Calculated properties

V2O5 [Pmmn] (+2% uniaxial strain along [100]) was studied in DFT (LDA), where its calculated bandgap equals 1.2 eV. Experimentally, unstrained V2O5 (Pmmn) has a band gap of 2.2 eV.

CsPbBr2Cl [P4/mmm] (+1% biaxial strain in the (110) plane) was studied in r2SCAN+rVV10, where its calculated bandgap equals 1.7 eV. When unstrained CsPbBr2Cl (alloy, Pnma) is measured, the band gap is 2.59 eV.

Within DFT-PBEsol, rock-salt SnS [Fm-3m] (+2% biaxial strain in the (001) plane, other dimensions held) is found to have a calculated bandgap of 0.0 eV. In experiments on unstrained SnS (Pnma), the band gap is 1.09 eV (300 K, indirect).

Within DFT (LDA), KScSn2O6 [Amm2] (at 16 GPa) is found to have a calculated bandgap of 2.6 eV.

CsSbP2O8 [P-3] was studied in GW (G₀W₀@PBE), where its calculated bandgap equals 6.0 eV.

Within DFT-HSE06, HfVN2 [P4/mmm] (spins alternating (110) planes) is found to have a calculated bandgap of 0.0 eV.

Ba2MgCl4I2 [I4/mmm] (at 1 GPa) was studied in HSE06@PBE, where its calculated bandgap equals 4.5 eV.

CsCl-type SiRu [Pm-3m] was studied in vdW-DF-cx, where its calculated bandgap equals 0.0 eV. Experimentally, SiRu (P213) has a band gap of 0.26 eV (electrical transport).

Within PW91, W2Mo2S5Se3 [P3m1] is found to have a calculated bandgap of 0.7 eV.

Within WC, HfZrO4 [Pmmn] is found to have a calculated bandgap of 4.2 eV.

Within DFT-PBE, AlGaCO [R3m] (at 5 GPa) is found to have a calculated bandgap of 0.0 eV.

Within GFN1-xTB (tight binding), SnSi3CGe3 [Cm] is found to have a calculated bandgap of 0.0 eV.

Within LDA+SOC, Ta2W2Se5Te3 [P3m1] is found to have a calculated bandgap of 0.0 eV.

HfTiCl8 [P2] was studied in PBE+D3(BJ), where its calculated bandgap equals 2.4 eV.

C40 CrSi2 [P6222] was studied in GW (G₀W₀@PBE), where its calculated bandgap equals 0.5 eV. In experiments on it, the band gap is 0.35 eV (C40 hexagonal, indirect).

Within DFT-PBE, InGaTe2 [I4/mcm] is found to have a calculated bandgap of 0.0 eV.

LiAgSe [P4/nmm] (-2% biaxial strain in the (001) plane) was studied in PBE0, where its calculated bandgap equals 1.6 eV.

cubic perovskite PbTiO3 (at 3 GPa) was studied in MS2, where its calculated bandgap equals 1.8 eV.

Cd3STe2 [Cm] (-1.2% biaxial strain in the (001) plane) was studied in HSE06@PBE, where its calculated bandgap equals 0.9 eV.

Within DFT-HSE06, zinc-blende SiGe [F-43m] (-2.25% biaxial strain in the (001) plane, other dimensions held) is found to have a calculated bandgap of 0.9 eV. In experiments on Si0.5Ge0.5 (alloy, amorphous), the optical gap is 1.45 eV (film, hydrogenated a-Si,Ge:H, about 50 at.% Ge, glow discharge, Tauc plot).

Within PBE+D3, Al6N5P [P3m1] is found to have a calculated bandgap of 0.0 eV.

Within r2SCAN+rVV10, 3R-MoTe2 is found to have a calculated bandgap of 0.9 eV. In the lab, MoTe2 (2H, P63/mmc) shows a band gap of 1.0 eV.

Within PBE+U, zincite (ZnO) is found to have a calculated bandgap of 1.4 eV. In experiments on it, the band gap is 3.37 eV (300 K).

Within DFT-PBE, ScInO3 [R3c] (-1% biaxial strain in the (10-10) plane) is found to have a calculated bandgap of 3.0 eV.

TiNb7N8 [Cmmm] was studied in DFT-r2SCAN, where its calculated bandgap equals 0.0 eV.

GeSe2O6 [P21/c] was studied in PBE0+D3(BJ)-ATM, where its calculated bandgap equals 5.5 eV. Experiment gives GeSe2O6 (P21/c) a band gap of 5.27 eV (powder, optical diffuse reflectance).

GaScCl6 [R3] was studied in GW (G₀W₀@PBE), where its calculated bandgap equals 5.8 eV.

Cd2Zr2P3Cl3 [C2/m] (+1% uniaxial strain along [001]) was studied in DFT (LDA), where its calculated bandgap equals 0.7 eV.

Ca2RuNbO6 [P4/mmm] (at 1.5 GPa) was studied in DFT-PBE, where its calculated bandgap equals 0.0 eV.

SnGeSiS6 [Cc] (at 3 GPa) was studied in PBE0@PBE, where its calculated bandgap equals 3.4 eV.

Within HSE06@PBE, Sn2CSiO8 [C2] (+3% biaxial strain in the (100) plane, other dimensions held) is found to have a calculated bandgap of 4.2 eV.

ScInN2 [P-3m1] (-2.4% uniaxial strain along [0001]) was studied in DFT (LDA), where its calculated bandgap equals 0.7 eV.